How well do first-principles methods describe Ni10SnP3 (P-3m1)?

Volume: calculated: r2SCAN meta-GGA 11.37 Å³/atom | lab: 11.68 Å³/atom (diffraction)